| crystal | space group | system | method | remark | result | measured |
|---|---|---|---|---|---|---|
| O4SiTi | Cmmm, no. 65 | - | HSE06 | - | theoretical E_gap 2.76 eV | - |
| delta-TaN | Fm-3m | at 5 GPa | PBEsol | - | volume per atom 10.4 Å3/atom | TaN (P6/mmm) at ambient pressure: volume = 11.31 Å³/atom (diffraction) |
| Se6Te2VW3 | P-6m2, no. 187 | - | r2SCAN | - | degree of spin polarisation around EF -31.31 %; maximum site-projected spin moment 0.987 μB | - |
| lithium tantalum oxide (LiTaO3) | Pnma, no. 62 | at 12 GPa | WC | - | theoretical E_gap 3.12 eV | LiTaO3 (R3c) at ambient pressure: band gap = 4.7 eV |
| cesium barium cadmium telluride (Cs2BaCd2Te4) | C2/m, no. 12 | - | r2SCAN | - | formation energy per atom -1.22 eV per atom | - |
| AuCuS | Cmcm | on the lattice of AgCuS | HSE06 | - | theoretical direct band gap 1.327 eV | - |
| Br6PdS2 | P-1, no. 2 | - | LDA | doubtful: it includes the strain energy of another functional's geometry | formation energy per atom -0.44 eV per atom | - |
| Rh3Ni3Cu2Al8 | P4/mmm | - | r2SCAN | - | volume per atom 12.6 Å3/atom | - |
| zirconium cobalt germanide (ZrCoGe) | Pnma, no. 62 | uniaxially strained by +1% along [010] | HSE06 | - | volume per atom 15.3 Å3/atom | - |
| Sn2Pb3Se2Te3 | R-3m | - | vdW-DF2 | doubtful: it includes the strain energy of another functional's geometry | formation energy per atom -0.40 eV per atom | - |
| radium iridium platinum selenide (RaIrPtSe6) | P312, no. 149 | - | rMS-RPBEl | - | formation energy per atom -0.39 eV per atom | - |
| magnesium chloride (MgCl2) | - | 2D slab | LDA | - | ionization energy 8.33 eV | - |